First-principles data

Within r2SCAN, a Rh atom occupying a Ti lattice site in inverse perovskite Ti3InN (substitution level 1/24) (remark: doubtful: the moment doesn't fit the electron count, so bands are partly filled on this k-mesh) is found to have a net spin moment of the cell of 2.835 μB and a largest spin moment on one atom of 0.527 μB.
Mg2NbIr(110) in F-43m (4.5 Å slab) was studied in N12 (remark: doubtful: it includes the strain energy of another functional's geometry), where its surface energy equals 1.72 J/m².
PtBi2Se(11-20) in R-3m (5.9 Å slab) was studied in r2SCAN+SOC, where its work function equals 4.62 eV.
Within HISS+SOC, RhSbO4 in I4_1md is found to have a calculated band gap of 3.06 eV.
Within r2SCAN, B substituting for Ge (site 3 of 10) in Sn2Ge5 in Cm (1 in 30) is found to have a substitution energy of 0.79 eV.
Within PET-OMat-S (machine-learned potential), a Nb atom occupying a Hf lattice site in Hf2TiS2Se4 in P-3m1 (substitution level 1/8) (remark: doubtful: it includes the strain energy of another functional's geometry) is found to have a substitution energy of 1.68 eV.
Within MACE-MPA-0 (machine-learned potential), perovskite lanthanum yttriate(100) (9.1 Å slab) is found to have a surface energy of 0.94 J/m².
Within HISS, LaRh6In5 in Cmmm is found to have a calculated band gap of 0.00 eV.
Experimentally, TaCo2Al (Fm-3m) has an ordered moment of 0.75 μB (for Co). Heusler TaCo2Al was studied in PBEsol+SOC, where its density of states within about 0.4 eV of the Fermi level equals 0.553 states/eV per atom, its largest spin moment on one atom equals 0.971 μB and its largest orbital moment on one atom, in size equals 0.055 μB.
Within HISS, Cs2OsO2Cl4(100) in I4/mmm (14.4 Å slab) is found to have an ionization potential of 7.67 eV.
Within r2SCAN, a N atom occupying a S lattice site in Y2TeS in P6_3/mmc (substitution level 1/8) is found to have a density of states within about 0.4 eV of the Fermi level of 0.297 states/eV per atom.
CrCo3(100) in I4/mmm (3.5 Å slab) was studied in r2SCAN, where its work function equals 4.13 eV.